PET-OMAD-S (machine-learned potential) predicts that ordered CsCl0.5Br0.5 (P4/mmm) (+1.2% biaxial strain in the (001) plane) (remark: without LO-TO splitting) has a highest zone-center phonon frequency of 116 cm⁻¹.
HSE06@PBE gives CuAu-I Ga0.5Al0.5As (+1% biaxial strain in the (001) plane) a computed band gap of 1.42 eV.
MACE-MPA-0 (machine-learned potential) predicts that C2HfW (R-3m) (-1% uniaxial strain along [1-100]) has an energy relative to the unstrained cell of 1.481 meV/atom and a uniaxial stress, positive in tension of -4.227 GPa.
PBE gives MoN3W2 (P3m1) (+1% biaxial strain in the (0001) plane) a lattice constant a of 2.960 Å, a lattice constant c of 19.04 Å, a density of 11.62 g/cm³, a mean distance to the nearest neighbour of 1.993 Å, a shortest distance from Mo to its first shell of neighbours of 1.979 Å and a longest distance from Mo to its first shell of neighbours of 2.063 Å.
PBEsol gives Al2Bi3Ga (P3m1) (on the lattice of GaAl2Sb3) a bulk modulus of 64 GPa.
When Pd (Fm-3m) is measured, the bulk modulus is 190 GPa (powder, X-ray diffraction in a diamond anvil cell to 80 GPa). r2SCAN gives Pd (Fm-3m) a bulk modulus of 188 GPa.
PBEsol predicts that ordered Zr0.5Ti0.5Si (Pmmn) (at 4 GPa) has a density of states within about 0.2 eV of the Fermi level of 0.401 states/eV per atom.
rSCAN gives N2OTi2 (Cmc2_1) (-3% biaxial strain in the (100) plane) a computed band gap of 2.46 eV.
r2SCAN gives Co3PtSi4 (Amm2) (+1.5% biaxial strain in the (010) plane) a density of states within about 0.2 eV of the Fermi level of 0.310 states/eV per atom, a spin polarisation near the Fermi level of -38.76 % and a largest spin moment on one atom of 0.793 μB.
r2SCAN predicts that Co2Cu3 (R-3m) has a net magnetic moment of 0.72 μB per atom.
HSE06 gives cubic Br3CsSn (Pm-3m) (+1.2% biaxial strain in the (111) plane) a computed band gap of 0.59 eV.
PET-MAD-S 1.6 (machine-learned potential) predicts that BiBr6Cs2Cu (P4/mmm) has a volume of 34.8 Å³ per atom.
LDA predicts that an atomically thin sheet of BiS3Sb (on the lattice of BiSbSe3) has an electron affinity of 5.88 eV.
r2SCAN gives BrMgNbP (Pmm2) a density of states within about 0.2 eV of the Fermi level of 0.511 states/eV per atom and a mean Fermi velocity of 3.857 10⁵ m/s.
r2SCAN predicts that Ag3Br4Cu (R-3m) (remark: doubtful: it includes the strain energy of another functional's geometry) has a formation energy of -0.47 eV per atom.
PBEsol predicts that AsMg2O12Sb3 (Cmm2) has a lowest optical phonon at the zone centre (negative if imaginary) of 107.6 cm⁻¹.